First-principles data

Ba2WO5 in Pnma; HSE06; calculated smallest valence-to-conduction band gap at the same k-point 4.330 eV [lab value: band gap 3.9 eV (powder, UV-vis diffuse reflectance)]